Computed values

RbTiCl3 in Pm-3m, kelvin: 600 | PBEsol+DMFT on the frontier bands at 600 K, paramagnetic | paramagnet's gap by DMFT on the frontier bands: 2.5 eV | paramagnet's lasting local moment along one axis by DMFT on the frontier bands: 2 μB | instantaneous local moment along one axis by DMFT on the frontier bands: 1.99 μB
Sc6Mg3Pd5Si4 in No. 189 | the learned potential PET-MAD, at its own relaxed structure and not DFT's | volume, as a learned potential alone relaxes it: 17.89 Å³ per atom | formation energy, as a learned potential alone relaxes it: -0.774 eV per atom | energy above rivals, as a learned potential alone relaxes it: 93 meV per atom
ThMn2GaGe in No. 107 | DFT (r2SCAN) | net magnetic moment: 0.0 μB per atom
CeRuSi in No. 129 | DFT (PBE) | density: 7.46 g/cm³ | energy above competing phases: 47 meV/atom | cohesive energy: 5.98 eV/atom | states at Fermi level: 1.75 per eV per atom
Zr4Co3Ni2Al3 in No. 38 | r2SCAN+rVV10 | volume: 15 Å³ per atom
NaBiO2 in No. 15 | DFT (PBE) | volume: 16 Å³ per atom [measured: volume = 15.60 Å³/atom (diffraction)]
Sr(N3)2 in No. 70 | r2SCAN+rVV10 | formation energy: -0.3 eV per atom [measured: formation enthalpy = 6.8 kJ/mol]
BaGaSnH in No. 156 | DFT (PBE) | volume: 25 Å³ per atom
Ra2BiPaO6 in No. 148 | DFT (r2SCAN) | net magnetic moment: 0.0 μB per atom
Mn2F5 in No. 12, transition: Néel | PBE+U fit to orders, mean field | mean-field Néel temperature by the fit to orders: 301 K
TbNi2Sn2 in No. 11 | DFT (PBE) | bulk modulus: 98 GPa
KFe3SiO7 in No. 149 | DFT (r2SCAN) | volume: 12 Å³ per atom